Computed values

- MgPd2Sb (Fm-3m): r2SCAN meta-GGA electronic DOS in a window of about ±0.4 eV centered on the Fermi energy 0.303 states/eV per atom
- Ga8Al4As2BiSb9 (P3m1), middle pair: r2SCAN meta-GGA pair interaction energy (negative = attractive) -0.095 eV
- Rh14CuAl (P4/mmm), neutral Rh vacancy (site 2 of 5), 32-atom cell: r2SCAN meta-GGA electronic DOS in a window of about ±0.4 eV centered on the Fermi energy 1.270 states/eV per atom
- K4Ag2SbBi (Amm2), neutral K vacancy (site 2 of 2), 32-atom cell, from the pure elements: PET-OMat-S (machine-learned potential) formation energy E_f 1.0 eV
- Sc3BPb (No. 166), substitutional Mg on the Pb site (MgPb), substituted fraction x = 1/7: GGA-PBEsol substitutional energy 2.4 eV
- YbSi3 (No. 139), neutral H at an interstitial site (H_i), periodic cell with 64 atoms: SG4 electronic DOS in a window of about ±0.4 eV centered on the Fermi energy 0.330 states/eV per atom
- Ti3Al7 (No. 2), substitutional Ga on the Al site (GaAl) (site 3 of 4), substituted fraction x = 1/21: rev-vdW-DF2 electronic DOS in a window of about ±0.4 eV centered on the Fermi energy 0.463 states/eV per atom
- Fe2Pt2Ni3 (I4/mmm): BEEF-vdW (remark: doubtful: it includes the strain energy of another functional's geometry) formation energy from the elements 0.0 eV per atom
- ordered Hg0.5Zn0.5Se (No. 31): WC (remark: doubtful: it includes the strain energy of another functional's geometry) formation energy from the elements -0.4 eV per atom
- IrRhZn4Si2(11-20) slab (No. 187), 10.1 Å thick film: DFT-LDA (remark: doubtful: it includes the strain energy of another functional's geometry) surface energy 2.0 J m-2
- YSc3Al2N6 (No. 12), neutral N vacancy (VN) (next to 1 Al, 3 Sc and 2 Y), periodic cell with 36 atoms: GGA-PBEsol theoretical largest gap near EF 0.477 eV, theoretical energy of the lowest unoccupied state relative to the highest occupied state 0.000 eV
- ScPtNiGa (P63mc), (10-10) surface, 10.8 Å film: HSE06 hybrid DFT (remark: doubtful: it includes the strain energy of another functional's geometry) surface energy 1.9 J m-2
- Pd6Au2Ag(001) slab (No. 12), 7.9 Å thick film: HSE12s (remark: doubtful: it includes the strain energy of another functional's geometry) surface energy 1.5 J m-2
- B4PAsSb2(11-20) slab (No. 160), 7.0 Å thick film: r2SCAN meta-GGA mean distance to the closest neighbouring atom 2.045 Å, film thickness measured between the outermost atomic centers 6.051 Å, closest atom–atom distance 1.902 Å
- CdAt2 (No. 166): rVV10 volume per atom 40 Å³ per atom
- SrP2(001) slab (No. 14), 8.9 Å thick film: HSE06 hybrid DFT (remark: doubtful: the cells may differ in a second way, such as a distortion that only some of them made, so their differences needn't come from the stated change) electron affinity (EA) 2.9 eV
- ordered Cd0.8Hg0.2O(100) slab (No. 12), 9.6 Å thick film: HSE06 hybrid DFT (remark: doubtful) theoretical bandgap 0.4 eV
- B-Ta2O5(001) slab, 13.4 Å thick film: r2SCAN meta-GGA ionization potential 8.8 eV
- zero-dimensional perovskite Cs4PbBr6, substitutional Cu on the Pb site (CuPb), substituted fraction x = 1/4: HSE06 hybrid DFT theoretical largest gap near EF 2.671 eV, theoretical energy of the lowest unoccupied state relative to the highest occupied state 2.130 eV, total spin moment ms of the cell 1 μ_B, maximum local spin moment 0.575 μ_B; vs experiment: undoped Cs4PbBr6 (R-3c): optical gap = 3.9 eV (Pb2+ A-band transition energy)
- Y2Ir3PtSi4 (No. 115), neutral Ir vacancy (VIr) (4-fold site), 30-atom supercell, referenced to the pure elements: r2SCAN+D3(BJ) formation energy E_f 2.3 eV
- YPdGa2Al4 (No. 123), neutral Al antisite on the Y site (AlY), periodic cell with 32 atoms: r2SCAN meta-GGA electronic DOS in a window of about ±0.4 eV centered on the Fermi energy 0.258 states/eV per atom
- LaZn2As2(10-11) slab (No. 164), 9.7 Å thick film: r2SCAN meta-GGA mean distance to the closest neighbouring atom 2.582 Å, film thickness measured between the outermost atomic centers 7.225 Å, closest atom–atom distance 2.392 Å
- Ba6PtS5(010) slab (No. 12), 6.7 Å thick film: r2SCAN meta-GGA surface energy 0.8 J m-2
- Zr2AlSi2, film, in (100) orientation,, around 8 Å in thickness, indices relative to the ordered structure's axes, outermost Al exchanged for Sn: MS-PBEl E_vac − EF 4.1 eV